Simulation summary

CdInSbSe (112̄0) [R3m, No. 160], 9.0 Å film; HSE; CBM depth below vacuum: 3.8 eV
Ca₂ScCu₉ (100) [C2/m, No. 12], 12.2 Å film; GGA-PBEsol; density of electronic states g(E) within roughly 0.2 eV on either side of the Fermi level: 0.491 states/eV per atom
Rh7Pt [Immm]; r²SCAN; volume: 14 Å³ per atom
YPdAl (001) [Pnma, No. 62], 7.7 Å film; GGA-PBEsol; surface formation energy: 1.6 J/m²
Ir₆Cu₆Al₁₁Ga [P1, No. 1], middle pair; HSE (remark: doubtful: it includes the strain energy of another functional's geometry); pair binding energy (negative = bound): -0.142 eV
SnSiGe₂ [P1, No. 1], neutral missing Ge atom (VGe) (site 3 of 8), 32-atom cell; r²SCAN; average outward movement of the atoms coordinating the defect site: -0.481 Å; largest displacement of a host atom: 1.984 Å
Ca₃ScNBiSb [C2/c, No. 15]; PET-OMat-S (machine-learned potential); volume: 25 Å³ per atom
Y₂Pt₆Si [R3̄m, No. 166]; GGA-PBEsol; ΔEf: -1.1 eV per atom
Al4P3As [Pmm2], neutral Al vacancy (next to 4 P), 32-atom cell; PBEsol+SOC (remark: doubtful: the moment doesn't fit the electron count, so bands are partly filled on this k-mesh); net μ_spin per cell: 1.889 μB; largest on-site spin moment: 0.183 μB; maximum on-site orbital magnetic moment (absolute value): 0.001 μB
Ti₄ZnInN₂ [P6̄m2, No. 187], C at the N position (CN), 1 in 8; r2SCAN+D3(BJ)-ATM; ΔE_sub: 1.7 eV
InGa₂AlO₆ (112̄0) [R3̄, No. 148], 5.2 Å film; GGA-PBEsol; ionization energy: 7.1 eV
La₂Sc [Immm, No. 71]; GGA-PBEsol; density of electronic states g(E) within roughly 0.4 eV on either side of the Fermi level: 1.491 states/eV per atom
Ca2MgCu4Si3 [P-4m2], Sb substituting for Si (4-fold site), 1 in 12; r2SCAN-L (remark: doubtful: it includes the strain energy of another functional's geometry); ΔE_sub: -0.5 eV
Mg₂Ir₂Al (100) [Immm, No. 71], 7.8 Å film; HSE12s; density of electronic states g(E) within roughly 0.2 eV on either side of the Fermi level: 0.365 states/eV per atom
Ag₄CuAl₃ (110) [P2/m, No. 10], 7.4 Å film; r²SCAN; density of electronic states g(E) within roughly 0.2 eV on either side of the Fermi level: 0.325 states/eV per atom
LiTiSi₂O₆ pyroxene (001), 7.4 Å film; PBEsol+DMFT; largest paramagnetic-state d-shell local moment at long times: 0.899 μB; max. d-shell μ_inst: 1.395 μB
Sc₂C [P3̄m1, No. 164], Ir at the Sc position (IrSc), 1 in 18; vdW-DF2; ΔE_sub: 0.4 eV
Ba2IrAgC [P4/mmm], neutral C vacancy, 30-atom cell; r²SCAN; density of electronic states g(E) within roughly 0.4 eV on either side of the Fermi level: 0.529 states/eV per atom
Cs₃Au₂I [P4/mmm, No. 123], Zn at the Au position (ZnAu), 12.5% Zn; r²SCAN; unit-cell parameter a: 4.479 Å; c: 13.00 Å; average distance from the dopant site to its 14 nearest neighbors: 4.106 Å; per-atom volume change ΔV/V0: 1.988 %
tetragonal LaNbO₄, Hf at the Nb position (HfNb), 1 in 8; optB88-vdW; net μ_spin per cell: 1.002 μB; largest on-site spin moment: 0.095 μB
Cs₂K₂HgAs₂ [R3̄m, No. 166], neutral Hg-on-As antisite defect (HgAs), 28-atom cell; r²SCAN; average outward movement of the atoms coordinating the defect site: 0.079 Å; largest displacement of a host atom: 0.363 Å
SrMgCu₂Ga₂ [C2/m, No. 12], In at the Mg position (InMg), 1 in 4; r2SCAN+SOC; density of electronic states g(E) within roughly 0.4 eV on either side of the Fermi level: 0.358 states/eV per atom
GaAl₅P₆ [P31m, No. 157], neutral missing P atom (VP) (site 1 of 3), 36-atom cell, from the pure elements; GGA-PBEsol (remark: doubtful); defect formation energy: 3.7 eV
SrCd₂Ge₂ [I4/mmm, No. 139]; r²SCAN; density of electronic states g(E) within roughly 0.2 eV on either side of the Fermi level: 0.371 states/eV per atom
BaBe₂ZnB₂O₆F₂ [P3̄, No. 147], neutral Zn-on-Be antisite defect (ZnBe), 42-atom cell, from the pure elements; r2SCAN+rVV10; defect formation energy: 3.6 eV
La₅B₂N₄O₂ [P1̄, No. 2], neutral missing La atom (VLa) (6-fold site), 26-atom cell, from the pure elements; HSE (remark: doubtful: it includes the strain energy of another functional's geometry); defect formation energy: 2.4 eV
Zn₅SeTe₄ (010) [Cm, No. 8], 4.2 Å film; HSE; CBM depth below vacuum: 2.7 eV
Cd₂HgSSe₂ (100) [I4̄m2, No. 119], 8.5 Å film; HSE; average distance from each atom to its closest neighbor: 2.554 Å; slab thickness d between the centres of the outermost atoms: 6.971 Å; closest atom–atom distance: 2.484 Å
SnHg₃Se₄ (100) [I4̄2m, No. 121], 15.7 Å film; WC; surface formation energy: 0.5 J/m²
NiCu5 [Amm2], neutral Cu vacancy (site 3 of 5), 36-atom cell, Ni-rich; GGA-PBEsol; defect formation energy: 1.2 eV
Pb₃O₄ [P2₁/c, No. 14]; r2SCAN+rVV10; volume: 18 Å³ per atom; vs experiment: Pb3O4 (Pbam): volume = 18.19 Å³/atom (200 K, diffraction)
CoGa₂Al₆ [P31m, No. 157]; r²SCAN; unit-cell parameter a: 6.833 Å; c: 3.467 Å